DFT results

Within DFT (PBEsol), wurtzite ZnSe [P63mc, No. 186] ((0001) biaxial strain, ε = -0.75%) is found to have a cell length a of 3.950 Å, a unit-cell parameter c of 6.570 Å, a density of 5.401 g/cm³, a mean nearest-neighbour distance of 2.431 Å, a d_min(Zn–first shell) of 2.431 Å and a longest center-to-vertex distance in the Zn coordination polyhedron of 2.442 Å. As measured, unstrained ZnSe (wurtzite, P63mc) has a = 4.01, c = 6.54 Å and a density of 5.26 g/cm³ (300 K).
Within DFT (PBE), the V-In-Ga compound VIn2Ga [P42/mnm, No. 136] is found to have a cell length a of 6.636 Å and a unit-cell parameter c of 8.038 Å.
Within r2SCAN meta-GGA, Li2Mn3GaO8 (lithium manganese gallium oxide) [R-3m, No. 166] (under an applied pressure of 16 GPa) is found to have a cell length a of 5.538 Å, a unit-cell parameter c of 13.94 Å, a density of 5.064 g/cm³, a mean nearest-neighbour distance of 1.860 Å, a d_min(Ga–first shell) of 1.941 Å and a longest center-to-vertex distance in the Ga coordination polyhedron of 1.941 Å.
Within PBE+D3(BJ), ordered In0.75Ga0.25Se0.75S0.25 [P3m1, No. 156] ((0001) biaxial strain, ε = +0.75%) is found to have a cell length a of 3.954 Å, a unit-cell parameter c of 16.38 Å, a density of 5.117 g/cm³, a mean nearest-neighbour distance of 2.593 Å, a d_min(Ga–first shell) of 2.535 Å and a longest center-to-vertex distance in the Ga coordination polyhedron of 2.632 Å.
Within DFT (PBEsol), CrCl2 [Pnn2] (-0.8% biaxial strain in the (001) plane) is found to have a cell length a of 5.896 Å, a cell parameter along the b axis of 6.401 Å, a unit-cell parameter c of 3.374 Å, a density of 3.205 g/cm³, a mean nearest-neighbour distance of 2.339 Å and a d_min(Cl–first shell) of 2.339 Å. As measured, unstrained CrCl2 (Pnnm) has a density of 2.88 g/cm³ (298 K).
ordered In0.75Ga0.25Se0.5S0.5 [R3m, No. 160] ((0001) biaxial strain, ε = +3%) was studied in PBE+D3(BJ), where its cell length a equals 3.997 Å, its unit-cell parameter c equals 47.47 Å, its density equals 4.825 g/cm³, its mean nearest-neighbour distance equals 2.583 Å, its d_min(Ga–first shell) equals 2.477 Å and its longest center-to-vertex distance in the Ga coordination polyhedron equals 2.633 Å.
Within DFT (PBE), the Au-In compound AuIn [Cmmm, No. 65] is found to have a cell length a of 4.763 Å, a cell parameter along the b axis of 5.743 Å, a unit-cell parameter c of 3.176 Å, a density of 11.92 g/cm³, a mean nearest-neighbour distance of 2.862 Å and a d_min(Au–first shell) of 2.862 Å.
Within DFT (PBE), ordered Sc0.25Ga0.5Al0.25N [P3m1, No. 156] (under an applied pressure of 4 GPa) is found to have a cell length a of 3.241 Å, a unit-cell parameter c of 10.47 Å, a density of 4.661 g/cm³, a mean nearest-neighbour distance of 1.950 Å, a d_min(Al–first shell) of 1.877 Å and a longest center-to-vertex distance in the Al coordination polyhedron of 1.944 Å.
Within r2SCAN meta-GGA, Se [C2/m] is found to have a cell length a of 6.947 Å, a cell parameter along the b axis of 3.815 Å, a unit-cell parameter c of 5.199 Å, a density of 5.716 g/cm³, a mean nearest-neighbour distance of 2.641 Å and a ∠(a, c) of the conventional cell of 92.61 °. When Se (hexagonal (metallic), P3121) is measured, the density is 4.79 g/cm³.
CuNiMn4O8 (copper nickel manganese oxide) [F-43m, No. 216] was studied in DFT (PBEsol), where its cell length a equals 8.121 Å, its density equals 5.828 g/cm³ and its mean nearest-neighbour distance equals 1.928 Å.
Within DFT (PBE), Be4TeO7 [F-43m, No. 216] is found to have a cell length a of 7.659 Å, a density of 4.075 g/cm³ and a mean nearest-neighbour distance of 1.666 Å. In experiments on it, a = 7.577 Å (cubic, neutron powder diffraction) and the density is 4.2 g/cm³ (cubic, powder, measured density).
Within DFT (PBE), ordered Mg0.5Zn0.5O [R-3m, No. 166] (+1.5% uniaxial deformation along [0001]) is found to have a cell length a of 3.032 Å, a unit-cell parameter c of 15.03 Å, a density of 5.065 g/cm³, a mean nearest-neighbour distance of 2.140 Å, a d_min(Mg–first shell) of 2.127 Å and a longest center-to-vertex distance in the Mg coordination polyhedron of 2.127 Å.
Within DFT (PBEsol), ordered AlP0.5As0.5 [R3m, No. 160] (+0.5% uniaxial deformation along [0001]) is found to have a cell length a of 3.936 Å, a unit-cell parameter c of 19.39 Å, a density of 3.061 g/cm³, a mean nearest-neighbour distance of 2.395 Å, a d_min(Al–first shell) of 2.375 Å and a longest center-to-vertex distance in the Al coordination polyhedron of 2.461 Å.
Within DFT (PBEsol), CdHg2Te3 (cadmium mercury telluride) [Imm2, No. 44] ((001) biaxial strain, ε = +2.4%) is found to have a cell length a of 4.721 Å, a cell parameter along the b axis of 14.14 Å, a unit-cell parameter c of 6.278 Å, a density of 7.102 g/cm³, a mean nearest-neighbour distance of 2.831 Å and a d_min(Cd–first shell) of 2.829 Å.
LaYCuO4 (lanthanum yttrium copper oxide) [Aem2, No. 39] ((010) biaxial strain, ε = -1.2%) was studied in DFT (PBE), where its cell length a equals 5.542 Å, its cell parameter along the b axis equals 5.308 Å, its unit-cell parameter c equals 12.50 Å, its density equals 6.418 g/cm³, its mean nearest-neighbour distance equals 2.088 Å and its d_min(La–first shell) equals 2.229 Å.
Li8GeO6 [P63cm, No. 185] (+4.5% uniaxial deformation along [1-100]) was studied in DFT-LDA, where its cell length a equals 5.554 Å, its unit-cell parameter c equals 10.39 Å, its density equals 2.758 g/cm³, its mean nearest-neighbour distance equals 1.850 Å, its d_min(O–first shell) equals 1.748 Å and its longest center-to-vertex distance in the O coordination polyhedron equals 2.262 Å. Measurements on unstrained Li8GeO6 (P63cm) find a = 5.501, c = 10.722 Å (diffraction).
Ba2SnTiO6 (barium tin titanium oxide) [Amm2, No. 38] ((001) biaxial strain, ε = +1%) was studied in DFT (PBEsol), where its cell length a equals 8.128 Å, its cell parameter along the b axis equals 5.838 Å, its unit-cell parameter c equals 5.771 Å, its density equals 6.514 g/cm³, its mean nearest-neighbour distance equals 2.126 Å and its d_min(Ti–first shell) equals 1.852 Å.
Nb4VC5 (niobium vanadium carbide) [R-3m, No. 166] (under an applied pressure of 4 GPa) was studied in DFT (PBEsol), where its cell length a equals 3.097 Å, its unit-cell parameter c equals 37.69 Å, its density equals 7.677 g/cm³, its mean nearest-neighbour distance equals 2.174 Å, its d_min(C–first shell) equals 2.113 Å and its longest center-to-vertex distance in the C coordination polyhedron equals 2.214 Å.
Within DFT (PBEsol), Pb2TiTaO6 [P4/mmm] is found to have a cell length a of 3.989 Å, a unit-cell parameter c of 7.987 Å, a density of 9.659 g/cm³, a mean nearest-neighbour distance of 2.135 Å, a d_min(Pb–first shell) of 2.693 Å and a longest center-to-vertex distance in the Pb coordination polyhedron of 2.957 Å.
ordered PdGe0.5Si0.5 [Pmc21, No. 26] was studied in DFT (PBE), where its cell length a equals 3.498 Å, its cell parameter along the b axis equals 6.278 Å, its unit-cell parameter c equals 5.764 Å, its density equals 8.228 g/cm³, its mean nearest-neighbour distance equals 2.483 Å and its d_min(Ge–first shell) equals 2.522 Å.
the Nd-Co-Ga-Al compound NdCo2GaAl2 [Cmcm, No. 63] was studied in DFT (PBE), where its cell length a equals 9.814 Å, its cell parameter along the b axis equals 7.720 Å and its unit-cell parameter c equals 5.257 Å.
the Mn-Pd-Ag compound Mn10PdAg3 [P63/mmc, No. 194] was studied in DFT (PBE), where its cell length a equals 7.900 Å and its unit-cell parameter c equals 8.576 Å.
Ti3VO8 (titanium vanadium oxide) [Cm, No. 8] ((001) biaxial strain, ε = -0.5%) was studied in DFT (PBE), where its cell length a equals 10.36 Å, its cell parameter along the b axis equals 3.799 Å, its unit-cell parameter c equals 7.549 Å, its density equals 3.874 g/cm³, its mean nearest-neighbour distance equals 1.888 Å and its d_min(Ti–first shell) equals 1.858 Å.
Within DFT (PBE), ordered W0.5Mo0.5 [Cmmm, No. 65] (+0.8% uniaxial deformation along [001]) is found to have a cell length a of 3.167 Å, a cell parameter along the b axis of 4.476 Å, a unit-cell parameter c of 4.518 Å, a density of 14.51 g/cm³, a mean nearest-neighbour distance of 2.742 Å and a d_min(Mo–first shell) of 2.742 Å.
Within DFT (PBE), TmFe4Zn8 [Fmm2] is found to have a cell length a of 5.049 Å, a cell parameter along the b axis of 12.26 Å and a unit-cell parameter c of 12.32 Å.
Within DFT (PBE), Si3Ge3N8 [Pm] (-1.2% biaxial strain in the (001) plane) is found to have a cell length a of 7.773 Å, a cell parameter along the b axis of 2.977 Å, a unit-cell parameter c of 7.924 Å, a density of 4.296 g/cm³, a mean nearest-neighbour distance of 1.765 Å and a d_min(Si–first shell) of 1.723 Å.
InGaAlN3 (indium gallium aluminum nitride) [Cm, No. 8] was studied in DFT (PBE), where its cell length a equals 10.94 Å, its cell parameter along the b axis equals 3.279 Å, its unit-cell parameter c equals 4.669 Å, its density equals 5.557 g/cm³, its mean nearest-neighbour distance equals 1.957 Å and its ∠(a, c) of the conventional cell equals 115.2 °.
Within DFT (PBE), the Ti-Ta compound TiTa [Cmmm, No. 65] ((010) biaxial strain, ε = -1%) is found to have a cell length a of 3.253 Å, a cell parameter along the b axis of 4.692 Å, a unit-cell parameter c of 4.590 Å, a density of 10.85 g/cm³, a mean nearest-neighbour distance of 2.813 Å and a d_min(Ti–first shell) of 2.813 Å.
10H-ZnS [P63mc, No. 186] (-1% uniaxial deformation along [11-20]) was studied in r2SCAN meta-GGA, where its cell length a equals 3.810 Å, its unit-cell parameter c equals 31.16 Å, its density equals 4.157 g/cm³, its mean nearest-neighbour distance equals 2.327 Å, its d_min(S–first shell) equals 2.326 Å and its longest center-to-vertex distance in the S coordination polyhedron equals 2.337 Å. Experimentally, unstrained ZnS (hexagonal, P63mc) has a density of 3980 kg/m³ (298 K). Experimentally, unstrained ZnS (wurtzite 10H, P63mc) has a = 3.824, c = 31.2 Å.
ordered Hf0.5Zr0.5 [P-6m2, No. 187] ((0001) biaxial strain, ε = +1.5%) was studied in DFT (PBEsol), where its cell length a equals 3.217 Å, its unit-cell parameter c equals 5.011 Å, its density equals 9.975 g/cm³, its mean nearest-neighbour distance equals 3.119 Å, its d_min(Zr–first shell) equals 3.119 Å and its longest center-to-vertex distance in the Zr coordination polyhedron equals 3.217 Å.
Within DFT (PBEsol), Si4CGe3 [Amm2, No. 38] (-1.6% uniaxial deformation along [010]) is found to have a cell length a of 3.717 Å, a cell parameter along the b axis of 7.353 Å, a unit-cell parameter c of 10.60 Å, a density of 3.922 g/cm³, a mean nearest-neighbour distance of 2.158 Å and a d_min(Si–first shell) of 1.977 Å.
the Mo-Ru compound MoRu [P-6m2, No. 187] ((0001) biaxial strain, ε = -0.8%) was studied in DFT (PBEsol), where its cell length a equals 2.718 Å, its unit-cell parameter c equals 4.423 Å, its density equals 11.56 g/cm³, its mean nearest-neighbour distance equals 2.712 Å, its d_min(Mo–first shell) equals 2.712 Å and its longest center-to-vertex distance in the Mo coordination polyhedron equals 2.718 Å.